r²SCAN gives KTaTe₃ (P6₃/mmc) a formation energy per atom of -0.66 eV per atom.

r²SCAN+rVV10 gives Rb2PdS6 (P42/m) a formation energy per atom of -0.65 eV per atom.

r²SCAN gives InGaTe₂ (Cm) a formation energy per atom of -0.45 eV per atom.

r²SCAN predicts that RbFe₂P₄ (I4/mmm) has a formation energy per atom of -0.27 eV per atom.

r²SCAN predicts that Mn₂CrN₄ (Fd-3m) has a formation energy per atom of -0.44 eV per atom.

r²SCAN+rVV10 gives matlockite-type BaBrF a formation energy per atom of -3.48 eV per atom.

r²SCAN predicts that OsO2 (C2/m) has a formation energy per atom of -0.95 eV per atom. In the lab, OsO2 (P42/mnm) shows a formation enthalpy of -295.8 kJ/mol (298.15 K, solid-electrolyte emf with DSC heat capacity).

HSEsol gives TlCu₂S₂ (I4/mmm) a formation energy per atom of -0.30 eV per atom.

GGA-PBE predicts that CuMnCl4 (I-4) has a formation energy per atom of -0.83 eV per atom.

r²SCAN predicts that MnFe₃B₂ (Fmm2) has a formation energy per atom of -0.24 eV per atom.

GGA-PBE predicts that YCo₂As₂ (I4/mmm) has a formation energy per atom of -0.70 eV per atom.

r²SCAN gives ThZrMn₄ (Cmc2₁) a formation energy per atom of -0.05 eV per atom.

r²SCAN gives V2FeOs (Fm-3m) a formation energy per atom of -0.24 eV per atom.

r²SCAN gives Si₅O₇Cl₆ (C2) (without spin polarization) a formation energy per atom of -2.35 eV per atom.

r²SCAN predicts that HfTa₂B₇ (Pmmm) (without spin polarization) has a formation energy per atom of -0.62 eV per atom.

GGA-PBE gives Zr2TiAl4Si3 (Cmmm) a formation energy per atom of -0.52 eV per atom.

GGA-PBE gives SiNH (P2₁3) a formation energy per atom of -0.50 eV per atom.

r²SCAN predicts that ScMn₆Ge₆ (Immm) has a formation energy per atom of -0.27 eV per atom.

r²SCAN predicts that K₅Cu₇P₄ (P-3m1) has a formation energy per atom of -0.34 eV per atom.

r²SCAN predicts that ZrCoGeH (P4/nmm) has a formation energy per atom of -0.55 eV per atom.

GGA-PBE gives Pu₂MgRu (P4/mmm) a formation energy per atom of -0.03 eV per atom.

GGA-PBE gives CoCrO₃ (R3c) a formation energy per atom of -1.49 eV per atom.

r²SCAN predicts that CsAg₂H₃ (P-62m) has a formation energy per atom of 0.01 eV per atom.

r²SCAN+rVV10 gives SbAsO₄ (P2₁/m) a formation energy per atom of -1.41 eV per atom.